{"compound": "YLa2Ga3", "space_group": "P4/mmm", "method": "MACE-MPA-0 (machine-learned potential)", "cell volume per atom [Å3/atom]": 25.4}
{"compound": "ZnIn2Se4", "space_group": "P-42m", "system": "-1% biaxial strain in the (001) plane", "method": "vdW-DF3-opt1", "cell volume per atom [Å3/atom]": 26.4, "experiment": "unstrained ZnIn2Se4 (I-4): volume 26.60 Å³/atom (diffraction)"}
{"compound": "ZrPt2S2Se4", "space_group": "P3m1", "method": "r2SCAN+D3(BJ)+SOC", "cell volume per atom [Å3/atom]": 21.6}
{"compound": "Si5CGe4", "space_group": "I-4m2", "method": "LDA", "cell volume per atom [Å3/atom]": 18.1}